{"compound": "cubic Ta3SiC4", "space_group": "P-43m", "system": "+2% [001] uniaxial strain", "method": "rev-vdW-DF2", "density of states within about 0.2 eV of the Fermi level [states/eV per atom]": 0.557}
{"compound": "Ba2ZrTiO6", "space_group": "Pmm2", "method": "GGA-PBE", "remark": "doubtful", "volume [Å³ per atom]": 14.3}
{"compound": "cubic Mo-Ga-Bi compound Mo6GaBi", "space_group": "Pm-3", "method": "GGA-PBE", "volume [Å³ per atom]": 16.4}
{"compound": "rhombohedral Y-Ta-Ag-Cu compound YTaAg2Cu8", "space_group": "R3m", "system": "biaxially strained by +1% in the (0001) plane", "method": "r2SCAN meta-GGA", "calculated band gap [eV]": 0.00}
{"compound": "tetragonal Au-In compound AuIn", "space_group": "P4/mmm", "system": "initial symmetry P4/mmm", "method": "GGA-PBE", "bulk modulus [GPa]": 70}
{"compound": "rock salt AgCl", "space_group": "Fm-3m", "method": "PBE+D3(BJ)", "mean electronic relative permittivity": 5.138, "long-wavelength refractive index (mean over directions)": 2.267, "birefringence (extraordinary less ordinary index)": 0.000, "experimental value": "electronic permittivity = 3.92 (298 K), refractive index = 2.096 (chlorargyrite, at 486 nm)"}
{"compound": "Cs2Li2TeSe3", "space_group": "P3m1", "system": "at 0.5 GPa", "method": "WC", "volume [Å³ per atom]": 33.4}
{"compound": "rhombohedral indium aluminum oxide (InAlO3)", "space_group": "R3m", "method": "GW (G0W0@PBE)", "calculated band gap [eV]": 1.69}
{"compound": "SrPbTi2S6", "space_group": "P4/mmm", "system": "at 2 GPa", "method": "GGA-PBEsol", "volume [Å³ per atom]": 20.4}
{"compound": "GaFeO3", "space_group": "R-3", "method": "GGA-PBE", "net magnetic moment [μB per atom]": 0.00, "experimental value": "GaFeO3 (orthorhombic Pc2_1n, Pna21): saturation moment per atom = 0.09 μB (ceramic, 5 K, vibrating sample magnetometry)"}
{"compound": "trigonal In4TeSe2S", "space_group": "P3m1", "method": "DFT-LDA", "formation energy [eV per atom]": -0.43}
{"compound": "cubic Cu-Ag-Al compound Cu2AgAl", "space_group": "Fm-3m", "method": "r2SCAN meta-GGA", "formation energy [eV per atom]": -0.07}
{"compound": "trigonal strontium cadmium arsenide (SrCd2As2)", "space_group": "P-3m1", "system": "biaxially strained by -1.2% in the (0001) plane", "method": "PET-MAD-S 1.6 (machine-learned potential)", "remark": "without LO-TO splitting", "highest zone-center phonon frequency [cm⁻¹]": 167}
{"compound": "Li2NiIn", "space_group": "F-43m", "system": "+2.4% biaxial strain in the (111) plane", "method": "GGA-PBEsol", "volume [Å³ per atom]": 14.9}
{"compound": "TaMo3S8", "space_group": "P-6m2", "system": "+3% biaxial strain in the (0001) plane, other dimensions held", "method": "PBE+D3(BJ)", "density of states within about 0.4 eV of the Fermi level [states/eV per atom]": 0.181, "mean in-plane stress, positive in tension [GPa]": 7.361}
{"compound": "L12 Ni3Pd", "method": "r2SCAN meta-GGA", "elastic constant C44 [GPa]": 112.3, "largest spin moment on one atom [μB]": 0.865, "Poisson's ratio (Hill average)": 0.310, "longitudinal speed of sound in a polycrystal [km/s]": 5.691, "transverse speed of sound in a polycrystal [km/s]": 2.984, "elastic Debye temperature [K]": 437.3}